Simulation summary

Calculations on LuBrF₂ (space group Cmcm) with HSE06+D3 yield a calculated band gap of 6.04 eV.

Calculations on Rb₂(OH)₂·H₂O (space group Pm) with HSE06 yield a calculated band gap of 4.84 eV.

With HSE06, we obtain for NaTl₂Fe₃O₆ (space group P1) a calculated band gap of 3.25 eV.

With HSE06, we obtain for TlAlSi₂O₆ (space group I4/mcm) a calculated band gap of 4.79 eV.

Calculations on Sr2MgTeO6 (space group I4/m) with HSE06 yield a calculated band gap of 4.58 eV.

With HSE06, we obtain for Cs2KYBr6 (space group C2/c) a calculated band gap of 5.55 eV.

Calculations on CaBeF₄ (space group Cmcm) with PBE yield a calculated band gap of 7.04 eV.

With r2SCAN, we obtain for LaMnNiGe₂ (space group I4̄m2) a calculated band gap of 0.00 eV.

Calculations on Ba2ThO4 (space group Cmce) with HSE06 yield a calculated band gap of 4.70 eV.

Calculations on AgF₂ (space group Pbca) with HSE06 yield a calculated band gap of 2.68 eV. In experiments on AgF2 (Pbca), the band gap is 2.2 eV (alpha-AgF2, ceramic, spectroscopic ellipsometry).

Calculations on SrPbI (space group P4/nmm) with r2SCAN yield a calculated band gap of 0.00 eV.

Calculations on CsCaSb (space group P4/nmm) with HSE06 yield a calculated band gap of 2.35 eV.

Calculations on LaTaO₄ (space group C2/c) with HSE06 yield a calculated band gap of 5.70 eV.

Calculations on V2O5 (space group Cc) with r2SCAN+rVV10 yield a calculated band gap of 1.89 eV. Measurements on V2O5 (Pmmn) find a band gap of 2.23 eV.

Calculations on Ac₄C₂Br₅ (space group Immm) with r2SCAN+rVV10 yield a calculated band gap of 0.00 eV.

With DD-r2SCANH with spin-orbit coupling, we obtain for NaLi₂ScBr₆ (space group C2) a calculated band gap of 5.90 eV.

With r2SCAN+U, we obtain for MnV(BO3)2 (space group P-1) a calculated band gap of 0.89 eV.

Calculations on BrCl (space group Cmcm) with HSE06 yield a calculated band gap of 2.90 eV.

Calculations on Cs4BTe2I3 (space group C2/m) with HSE06 yield a calculated band gap of 3.32 eV.

Calculations on Pt₂SnSb (space group P6̄m2) with r2SCAN yield a calculated band gap of 0.00 eV.

With r2SCAN, we obtain for NaSrCrH₆ (space group F4̄3m) a calculated band gap of 3.22 eV.

With HSE06, we obtain for HgIr₂O₄ (space group Fd3̄m) a calculated band gap of 0.70 eV.

With r2SCAN, we obtain for trigonal BaSi₂ a calculated band gap of 0.00 eV. In the lab, BaSi2 (phase not stated) shows a band gap of 1.3 eV (indirect, approximate).

With r2SCAN, we obtain for HfFe₃Co₈Al₄ (space group Pm3̄m) a calculated band gap of 0.00 eV.